Computed values

Crystal & Space group & Case & Method & Remark & Result & measured \\
\hline
stishovite (SiO2) & P42/mnm & at 2 GPa & DFT-LDA & - & mean electron effective mass 0.47 electron masses & SiO2 (amorphous): electron mass = 0.5 m_e (film, tunnelling effective mass, thermally grown thin oxide, Fowler-Nordheim tunnelling) \\
wurtzite zinc oxide & - & +2.4% biaxial strain in the (0001) plane & DFT (PBEsol) & - & lattice constant a 3.309 Å; lattice constant c 5.080 Å; density 5.611 g/cm³; mean distance to the nearest neighbour 1.987 Å; shortest distance from Zn to its first shell of neighbours 1.987 Å; longest distance from Zn to its first shell of neighbours 1.993 Å & unstrained ZnO (P63mc): a = 3.25, c = 5.204 Å (bulk); unstrained ZnO (zincite, P63mc): density = 5.68 g/cm³ (from specific gravity) \\
Ta2NbN3 & P-6m2 & - & DFT (PBEsol) & - & bulk modulus 356 GPa & - \\
MAX-phase Ti2CGe & - & at 9 GPa & DFT-LDA & doubtful & density of states within about 0.2 eV of the Fermi level 0.358 states/eV per atom & - \\
NaCl-type lithium bromide & - & - & hybrid DFT (HSE06) & - & calculated band gap 6.25 eV & band gap = 7.95 eV (NaCl structure) \\
TaSiC2 & P3m1 & - & DFT (PBEsol) & - & elastic constant C33 412.3 GPa; elastic constant C44 53.71 GPa; Poisson's ratio (Hill average) 0.314; longitudinal speed of sound in a polycrystal 6.499 km/s; transverse speed of sound in a polycrystal 3.381 km/s; elastic Debye temperature 490.1 K & - \\
cubic indium phosphide & F-43m & +1.5% biaxial strain in the (001) plane, other dimensions held & GW (G₀W₀@LDA) & - & calculated smallest direct gap 1.020 eV & unstrained InP (zincblende, F-43m): band gap = 1.42 eV (direct) \\
KZnAs & P6_3/mmc & +0.5% uniaxial strain along [0001] & PET-OMat-S (machine-learned potential) & - & volume 27.5 Å³ per atom & unstrained KZnAs (P63/mmc): volume = 26.43 Å³/atom (diffraction) \\
AgCuTi2 & P3m1 & - & EAM (force field) & - & shear modulus (Hill average) 33.75 GPa; Young's modulus (Hill average) 91.45 GPa; elastic constant C11 148.1 GPa; elastic constant C12 93.14 GPa; elastic constant C13 70.47 GPa; elastic constant C33 181.5 GPa & - \\
B2 W0.5Mo0.5 & - & - & DFT (PBE) & - & elastic constant C44 122.7 GPa; Poisson's ratio (Hill average) 0.293; longitudinal speed of sound in a polycrystal 5.661 km/s; transverse speed of sound in a polycrystal 3.064 km/s; elastic Debye temperature 405.1 K & - \\
YRu2Si2 & I4/mmm & - & DFT (PBEsol) & - & volume 16.3 Å³ per atom & - \\
B1 lanthanum monotelluride & - & - & DFT (PBEsol) & - & electrons' mean free path at 300 K 5.977 nm & - \\
YNiBC & P4/nmm & - & DFT (PBEsol) & - & lattice constant a 3.544 Å; lattice constant c 7.496 Å; density 6.012 g/cm³; mean distance to the nearest neighbour 1.871 Å & - \\
ordered Sc0.5Al0.5N & P3m1 & +1.6% biaxial strain in the (0001) plane & TPSS & - & calculated smallest direct gap 3.115 eV & - \\
ordered Ta0.5Nb0.5C & P-6m2 & - & DFT (PBEsol) & - & density of states within about 0.2 eV of the Fermi level 0.441 states/eV per atom; mean Fermi velocity 6.030 10⁵ m/s; Drude plasma energy (mean over directions) 6.360 eV; Drude plasma energy (in the basal plane) 5.575 eV; Drude plasma energy (along c) 7.695 eV; resistivity times mean free path, ρλ (mean over directions) 8.501 10⁻¹⁶ Ω m² & - \\
Rb2BrF & P4/mmm & - & DFT (PBEsol) & - & density 3.367 g/cm³; mean distance to the nearest neighbour 3.215 Å; mean distance from F to its 6 nearest neighbours 3.216 Å; mean distance from Br to its 6 nearest neighbours 3.216 Å & - \\